compound  space group  method  volume [Å³ per atom]  experimental value
CaLaC  R3m, No. 160  r2SCAN  28  -
AgZn(SeO4)2  C2/m  r2SCAN  13  -
MnCo3Ge2  Pmma, No. 51  r2SCAN  12  -
Mg3PtCu2  P-3m1, No. 164  r2SCAN  15  -
NaInTi(PO4)2(SO4)  Cc, No. 9  r2SCAN  13  -
TmPd2Si  Pnma, No. 62  r2SCAN  17  -
Nb5N4  I4/m, No. 87  r2SCAN  12  -
PbSc2Te4  C2/m, No. 12  r2SCAN  33  -
Ca2BeN2  I4/mmm, No. 139  r2SCAN  14  -
NiTaO3  P-1, No. 2  r2SCAN+U  12  -
gallium(III) telluride (Ga2Te3)  Cc, No. 9  HSEsol  31  -
Y4AsS3  Pm-3m, No. 221  r2SCAN  22  -
Fe2C  Pnnm  r2SCAN+rVV10  9  -
NbMo7  Fm-3m, No. 225  r2SCAN  16  -
β-Ga2O3  C2/m  HSE06  11  volume = 10.44 Å³/atom (273 K, diffraction)
NaTa3O8  Ibam, No. 72  r2SCAN  11  volume = 11.05 Å³/atom (diffraction)
Zr6Sn2O  P4/mnc, No. 128  r2SCAN  20  -
MgSn3  Pm-3m  r2SCAN  26  -
MnPd2Cu5  Pbam  OFR2  12  -
SrSn3Se4  R3m  HSEsol  28  -
MgMn(CO3)2  R-3, No. 148  r2SCAN+U  10  -
HfZr2Ni  Cmcm, No. 63  r2SCAN  20  -
AgAl5Te8  P-42m  r2SCAN+rVV10  31  -
Rb6KO  C2/c, No. 15  r2SCAN  67  -
BABF (BaAl(BO3)F2)  P-62c, No. 190  r2SCANh  12  BaAl(BO3)F2 (P63/m): volume = 12.12 Å³/atom (diffraction)
scheelite-type strontium molybdate  I41/a, No. 88  HSE06  15  volume = 14.59 Å³/atom (diffraction)
ordered Sn0.125Si0.875  P-43m, No. 215  r2SCAN+rVV10  22  -
YHf3N4  R-3m, No. 166  r2SCAN  12  -
LuZn3GaO6  R3m, No. 160  HSE06  12  -
KTeCl5  Cc, No. 9  r2SCAN  31  -
TiWTc  Cmcm, No. 63  r2SCAN  15  -
LiRuO2  Pnnm, No. 58  r2SCAN  9  -